Nb2SiN (P4/mmm, #123) was studied in DFT-r2SCAN, where its cell length a equals 3.381 Å, its c-axis length equals 4.860 Å, its ρ equals 6.814 g/cm^3, its average nearest-neighbor distance equals 2.390 Å, its shortest Si–neighbor distance in the first coordination shell equals 2.390 Å and its longest Si–X distance (X = first-shell neighbor) equals 2.430 Å.
Within rigid-ion Morse (force field), α-PbO2-type SnO2 is found to have a V/N of 11.8 Å³ per atom. As measured, SnO2 (P42/mnm) has a volume of 11.91 Å³/atom (diffraction).
PbZnTi4C2 (P-6m2, #187) was studied in PET-OMat-S (machine-learned potential), where its bulk modulus equals 115 GPa.
LiAuI4 (P21/c) (+1.5% biaxial strain in the (001) plane) was studied in DFT (LDA), where its computed min. direct gap equals 0.493 eV.
Within HSE06@PBE, SnGeSe2 (Pmc21, #26) (uniaxial strain ε = -1% along [100]) is found to have a computed min. direct gap of 1.275 eV.
Within DFT-r2SCAN, YAlO3 (R-3c) (+1.5% biaxial strain in the (0001) plane) is found to have a total energy per atom referenced to zero strain of 6.891 meV/atom and an average in-plane stress (tensile positive) of 7.475 GPa.
PtRb2Si2 (P-3m1, #164) was studied in DFT-PBE, where its formation energy equals -0.04 eV atom⁻¹.
K2ClBr (C2/m) was studied in optB88-vdW, where its average electron effective mass equals 0.40 m₀.
rhombohedral TiBaO3 ((0001) biaxial strain, ε = -3%) was studied in GW (G0W0@PBE), where its computed min. direct gap equals 3.610 eV. Experimentally, unstrained TiBaO3 (P4mm) has a smallest direct gap of 3.05 eV (298 K, optical absorption).
PtZrSi (Pnma, #62) (+5.4% shear deformation between [001] and [010]) was studied in DFT-PBE, where its total energy per atom referenced to zero strain equals 16.63 meV/atom and its shear stress equals 5.951 GPa.
Within DFT-PBEsol, LuYIn2O6 (Imm2) is found to have a directionally averaged hole effective mass (harmonic mean) of 1.321 m₀.
Within DFT (LDA), AlB3P4 (P-6m2, #187) is found to have an average electron effective mass of 0.30 m₀.
Cd2SSe (P3m1, #156) was studied in DFT-r2SCAN, where its bulk modulus equals 56 GPa.
Within HSE06@PBE, TaAlO4 (P-4m2, #115) (at p = 6 GPa) is found to have a computed min. direct gap of 5.110 eV.
Sn2SSe (R-3m, #166) was studied in DFT-PBE, where its V/N equals 26.9 Å³ per atom.
Within DFT (LDA), CuLu3S3Te2 (P-62m, #189) ((10-10) biaxial strain, ε = +3%) is found to have a V/N of 34.5 Å³ per atom.
Within SevenNet-0 (machine-learned potential), Hg2H (P-3m1) (on the lattice of Ag2H) (remark: without LO-TO splitting) is found to have a highest phonon wavenumber at q = 0 (without LO–TO splitting) of 187 cm⁻¹.
LuTbTe2 (R-3m) was studied in PET-OMat-S (machine-learned potential), where its G_VRH equals 22.17 GPa, its aggregate Young's modulus Y (VRH) equals 59.43 GPa, its elastic stiffness c11 equals 89.75 GPa, its elastic stiffness c12 equals 36.80 GPa, its elastic stiffness c13 equals 57.91 GPa and its elastic stiffness c33 equals 74.80 GPa.
Within GW (G0W0@PBE), CaNa2OF2 (P4/mmm, #123) (uniaxial strain ε = +1% along [001]) is found to have a computed min. direct gap of 4.517 eV.
Within DFT-PBE, Ge8S3Se5 (C2/m, #12) is found to have a formation energy of -0.22 eV atom⁻¹.
GaBN2 (P3m1, #156) was studied in PET-OMat-S (machine-learned potential), where its lowest optical-branch frequency at the BZ center (negative for an imaginary mode) equals 259.1 cm⁻¹.
L12 Zn3Ti was studied in LDA+SOC, where its density of states within about 0.2 eV of the Fermi energy equals 0.773 states/eV per atom and its avg. Fermi velocity v_F equals 3.611 10⁵ m/s.
ReMoS2Te2 (P3m1, #156) ((0001) in-plane biaxial strain of -4.5%, no out-of-plane cell relaxation) was studied in PBE+D3(BJ) (remark: doubtful), where its total energy per atom referenced to zero strain equals 55.27 meV/atom.
Within PBEsol+D3(BJ), vacancy-ordered double perovskite SnCs2Cl6 (Fm-3m, #225) (remark: doubtful) is found to have a directionally averaged hole effective mass (harmonic mean) of 1.681 m₀.